Within r2SCAN0, Ba2Sn3O8 (space group P21/m, #11) is found to have a calculated band-gap energy of 4.7 eV. In experiments on GaAs (phase not stated), the band gap is 1.42 eV (approximate, undoped). wurtzite GaAs (space group P63mc) was studied in DD-RSH-CAM with spin-orbit coupling, where its calculated band-gap energy equals 1.4 eV. Ca3(BO3)P (space group P63/mmc, #194) was studied in r2SCAN, where its calculated band-gap energy equals 3.0 eV. Within r2SCAN, Ba2CuUO6 (space group I4/m, #87) is found to have a calculated band-gap energy of 1.3 eV. Within DD-r2SCANH, LiBeP (space group P4/nmm) is found to have a calculated band-gap energy of 2.1 eV. Within DD-r2SCANH with spin-orbit coupling, Rb2O2 (space group Immm, #71) is found to have a calculated band-gap energy of 5.6 eV. Within HSE06, ThRhSb (space group F-43m, #216) is found to have a calculated band-gap energy of 1.2 eV. Within HSE06, AgMg2GaTe4 (space group I-42m) is found to have a calculated band-gap energy of 2.1 eV. Within HSE06, CdNb2O6 (space group Pbcn) is found to have a calculated band-gap energy of 3.4 eV. V2WO8 (space group Cm) was studied in HSE06, where its calculated band-gap energy equals 2.7 eV. Cu3In2GaSe6 (space group C2, #5) was studied in r2SCAN+rVV10, where its calculated band-gap energy equals 0.2 eV. Within r2SCAN, LuCu4Al8 (space group I4/mmm, #139) is found to have a calculated band-gap energy of 0.0 eV. Ca3PbS4 (space group Pmmm, #47) was studied in an optimally tuned hybrid with spin-orbit coupling, where its calculated band-gap energy equals 2.4 eV. La4Bi2O9 (space group P1, #1) was studied in HSE06, where its calculated band-gap energy equals 3.6 eV. TlCuZrTe3 (space group Cmcm, #63) was studied in HSE06, where its calculated band-gap energy equals 0.3 eV. Experiment gives Te0.2Se0.8 (alloy, P3121) a band gap of 1.53 eV (film, transmittance and reflectance). Within HSE06, TeSe4 (space group Cc, #9) is found to have a calculated band-gap energy of 1.2 eV. As measured, MgZn3O4 (alloy, P63mc) has a band gap of 3.83 eV (film, optical absorption). Within DD-r2SCANH with spin-orbit coupling, MgZn3O4 (space group Pm-3m, #221) is found to have a calculated band-gap energy of 4.1 eV. Within r2SCAN+U, ZnMnTi2O6 (space group R3, #146) is found to have a calculated band-gap energy of 2.3 eV. CaZn2P2 (space group P-3m1, #164) was studied in r2SCAN+rVV10, where its calculated band-gap energy equals 1.1 eV. When AgGaGeS4 (Fdd2) is measured, the band gap is 2.8 eV. Within HSE06, AgGaGeS4 (space group I-4, #82) is found to have a calculated band-gap energy of 3.1 eV. Within HSE06, Bi6ZrO12 (space group R-3) is found to have a calculated band-gap energy of 0.0 eV. Within HSE06, Mg4GeN4 (space group P-1, #2) is found to have a calculated band-gap energy of 2.7 eV. Within r2SCAN+U, Ca2Pd3O8 (space group C2/m, #12) is found to have a calculated band-gap energy of 1.4 eV. NbI2Br2 (space group Immm) was studied in HSE06+D3, where its calculated band-gap energy equals 1.7 eV.